First-principles data

| Formula | Space group | Case | Theory | V/N [A^3/atom] | expt. |
|---|---|---|---|---|---|
| Sr8Rh3RuO16 | I-4 | - | r²SCAN | 14 | - |
| MgVSi2O6 | C2/c | - | BEEF-vdW | 11 | - |
| Ag4Hg3Sn2Se9 | P1 | - | r²SCAN+rVV10 | 27 | - |
| aluminum selenide | Cc | - | r²SCAN | 25 | volume = 24.63 Å³/atom (diffraction) |
| Mg1 N2 Zr1 | R-3m | - | r²SCAN | 11 | - |
| Sc4Ge2C | I4/mmm | - | r²SCAN | 19 | - |
| ordered Ga₁.₇₅Al₀.₂₅O₃ | P-1 | - | r²SCAN+rVV10 | 10 | - |
| TiNi4Ga3 | Im-3m | - | r²SCAN | 12 | - |
| Cr1 O6 Re1 Sr1 | P312 | - | r²SCAN | 13 | - |
| Ge63 Tc1 | P-43m | - | r²SCAN | 23 | - |
| Al4 Mn1 Pt2 | P4/mmm | - | r²SCAN | 15 | - |
| As4 Hf7 | C2/m | - | OFR2 | 19 | - |
| eta2-CuAl | - | - | r²SCAN | 14 | volume = 14.03 Å³/atom (diffraction) |
| zircon-type yttrium arsenate | - | - | HSE | 13 | volume = 12.40 Å³/atom (diffraction) |
| C1 Ge6 Nb10 | P-31m | - | r²SCAN | 16 | - |
| Ho9 Na1 O26 Si6 | P3 | - | r²SCAN | 12 | - |
| Hf1 Ta2 Te6 | C2/m | - | r²SCAN+D4 | 29 | - |
| B1 Te4 Y5 | I4/m | - | r²SCAN+rVV10 | 27 | - |
| B2 Ba2 O6 Sr1 | C2/m | - | r²SCAN | 15 | - |
| Cu1 Hg2 In1 S4 | I-42m | - | r²SCAN | 24 | - |
| ThNbN3 | Cmcm | - | r²SCAN | 15 | - |
| Ag1 Cd2 Ga1 S2 Te2 | Fmm2 | - | r²SCAN+rVV10 | 27 | - |
| NaYAu2 | Fm-3m | no spin | r²SCAN | 21 | - |
| Cd8 Cu16 S7 Se24 Si8 Te1 | Cm | - | r²SCANh | 22 | - |
| cubic MnZrF6 | Fm-3m | - | r²SCAN+U | 18 | - |
| O5 Sc2 Se1 | P2₁/c | - | r²SCAN | 13 | - |
| Au1 Ni1 Zr1 | I4mm | - | r²SCAN | 17 | - |
| antimony selenide | P-3m1 | - | r²SCAN+rVV10 | 28 | Sb2Se3 (Pnma): volume = 26.92 Å³/atom (diffraction) |
| ReO3-type scandium fluoride | - | - | r²SCAN+rVV10 | 16 | volume = 16.15 Å³/atom (300 K, diffraction) |
| Ni2 Pd1 | I4₁/amd | - | r²SCAN | 12 | - |
| TiVO3 | R-3 | - | r²SCAN | 10 | - |
| In4 S4 Sn1 | Pa-3 | - | r²SCAN | 27 | - |